Computed values

[r2SCAN on a learned potential's paths] Ti2GeSi3 (C2221), Si migration by the vacancy mechanism, path: the easiest: migration barrier = 0.57 eV
[r2SCAN with HSE06 band edges] copper magnesium aluminum selenide CuMg₂AlSe₄ (I4̄2m), Mg-site vanadium (remark: further charges may be stable): zero phonon line (hole capture at charge 0) = 1.41 eV, relaxation energy (hole capture at charge 0) = 0.35 eV, mean phonon energy (hole capture at charge 0) = 24 meV, lower bound on the Huang Rhys factor (hole capture at charge 0) = 14.5, classical barrier to nonradiative capture (hole capture at charge 0) = 0.79 eV, emission peak if radiative (hole capture at charge 0) = 1.06 eV
[r2SCAN+rVV10] silver bismuth telluride Ag₃BiTe₄ (C2/m), (001) surface plane, Te-terminated, with AgBi beneath and, on the other side, Ag₂Te₂-terminated, with Te beneath: mean surface energy = 0.54 J/m², mean tensile surface stress averaged over directions = 0.1 N/m
[r²SCAN] TaW (Imma), (011) surface, ending in Ta over W: surface energy = 3.42 J/m2
[r2SCAN on a learned potential's paths] CuAl2-type FeGe₂, Geᵢ diffusion, path: the easiest: migration barrier = 0.06 eV
[r2SCAN+rVV10] SiAs (C2/m): layer thickness between outermost nuclei = 4.80 Å, layer spacing in the crystal = 7.04 Å, shortest contact between layers = 3.70 Å
[r²SCAN] diamond cubic Si, C_Si–Ga_Si pair: binding energy (positive if they attract) (C_Si(0) + Ga_Si(-1) → C_Si–Ga_Si(-1)) = 0.33 eV
[r²SCAN] W2C (P-31m), dilute Sr solute on W's site (remark: with a chemical potential of 0.0 eV for the replaced atom): heat of solution from its element = 3.54 eV
[HSE] HfO2 (Pca21), F on O's site next to La on Hf's site (remark: the host may rearrange around F_O–La_Hf(+2); the host may rearrange around La_Hf(+2)): binding energy (positive if they attract) (Fermi level at the host's own trapped hole's level) = 0.02 eV
[HSE] alpha-quartz SiO2 (P3221), Al on Si's site next to Zr on Si's site: transition level above valence band (0/-1) = 1.62 eV, transition level below conduction band (0/-1) = 6.16 eV
[r2SCAN+rVV10] strontium scandium aluminum selenide Sr₂ScAlSe₅ (Cmc2₁), (010) surface plane, terminated by a half layer of Se, with Se beneath, from the bulk band edges: ionization energy = 6.31 eV
[r²SCAN] Ba₄CaB₃N₆ (Im3̄m), (110) surface plane, terminated by 2 N, with Ba₂B₂ beneath: work function = 1.99 eV
[r²SCAN] La3Pt2Si2N3 (I4/mmm), (001) surface, ending in N over La: work function = 1.83 eV
[r2SCAN+rVV10 with HSE06 band edges] BaTb2S4 (Pnma), Cl on S's site, site 4c at 0.48 0.25 0.28, in the growth that favours it most: formation energy with Fermi level in mid gap = -0.70 eV
[HSE] HoBi₂O₄Cl (P4/mmm), (102) surface plane, O-terminated, with O and Bi beneath, from the bulk band edges (remark: 4f levels left out): electron affinity = 4.00 eV
[r²SCAN] MgZrZnGa intermetallic (Pmmm), (100) surface plane, MgZr-terminated, with ZnGa beneath: work function = 4.05 eV
[r²SCAN] lutetium copper arsenide LuCuAs₂ (P4/nmm), (100) surface plane, LuCuAs₂-terminated, with LuCuAs₂ beneath: tensile surface stress averaged over directions = 0.5 N/m
[r²SCAN] dysprosium ruthenium boride Dy₂RuB₆ (Pbam), (100) surface plane, terminated by Dy (out of DyB), with B and DyB beneath and, on the other side, B-terminated, with B (out of DyB) and B beneath: mean surface energy = 2.86 J/m², mean tensile surface stress averaged over directions = 1.8 N/m
[r²SCAN] orthorhombic Ru₂Si₃, (110) surface plane, Si-terminated, with Si and Si beneath and, on the other side, Si-terminated, with Si and 2 Ru beneath: mean surface energy = 1.93 J/m², mean tensile surface stress averaged over directions = 0.0 N/m
[r²SCAN] La2PtO2 (I4/mmm), (001) surface, ending in half a plane of Pt over La: outer atoms move out from slab middle (Pt) = -0.37 Å
[HSE] Cu6Zn3As4S12 (R3), (10-11) surface, ending in S over Cu and Zn, from the bulk band edges: ionization energy = 6.28 eV
[HSE] Pr₂O₂Te (I4/mmm), F_O (remark: 4f levels left out): transition level above valence band (+1/0) = 2.29 eV, transition level below conduction band (+1/0) = 0.07 eV
[r2SCAN+rVV10] Nb2S9 (P-1), (01-1) surface, ending in 3 S over S, from the bulk band edges: electron affinity = 3.90 eV
[r²SCAN] lanthanum iron silicide LaFeSi₂ (Cmcm), (010) surface plane, terminated by a half layer of La, with Si beneath: work function = 2.15 eV
[HSE] γ-Y2Si2O7 (P21/c), C on O's site, site 2a at 0 0 0 (remark: further charges may be stable): transition level above valence band (+4/0) = 2.34 eV, transition level below conduction band (+4/0) = 4.39 eV, transition level above valence band (0/-1) = 3.80 eV, transition level below conduction band (0/-1) = 2.92 eV, transition level above valence band (-1/-2) = 4.69 eV, transition level below conduction band (-1/-2) = 2.03 eV
[HSE] Ba3V2O8 (R-3m), N on O's site, site 6c at 0 0 0.33 (remark: further charges may be stable): transition level above valence band (+3/+2) = 1.77 eV, transition level below conduction band (+3/+2) = 3.61 eV, transition level above valence band (+2/+1) = 1.89 eV, transition level below conduction band (+2/+1) = 3.49 eV, transition level above valence band (+1/-1) = 2.41 eV, transition level below conduction band (+1/-1) = 2.98 eV
[r²SCAN] barium indium oxide Ba₁₁In₆O₃ (I4/mcm), neutral V_Ba, Ba-rich chemical potentials, position 16i, (x, y, z) = (0.13, 0.13, 0.25): unrelaxed formation energy = 2.61 eV
[r²SCAN] Ag₂P₂O₇ (C2/m), (111̄) surface plane, O-terminated, with O beneath: moment within spheres of topmost atoms (Ag) = 0.08 μB
[r²SCAN] Co₂Pt intermetallic (C2/m), (100) surface plane, terminated by a half layer of Co, with CoPt beneath: surface energy = 2.26 J/m2
[PBE0] rhombohedral LaAlO3 (R-3c), Hf on Al's site next to Hf on Al's site: binding energy (positive if they attract) (Hf_Al(+1) + Hf_Al(+1) → Hf_Al–Hf_Al(+2)) = -0.24 eV
[r²SCAN] 6H-SrIrO₃ (C2/c), (010) surface plane, terminated by a half layer of SrIrO, with 2 O beneath: work function = 3.87 eV; vs measured: SrIrO3 (orthorhombic perovskite, Pnma): work function 5.3 eV (film, XPS secondary electron cut-off)
[r2SCAN with HSE06 band edges] chernovite (YAsO₄), Hᵢ: emission width at 300 K (hole capture at charge -1) = 0.74 eV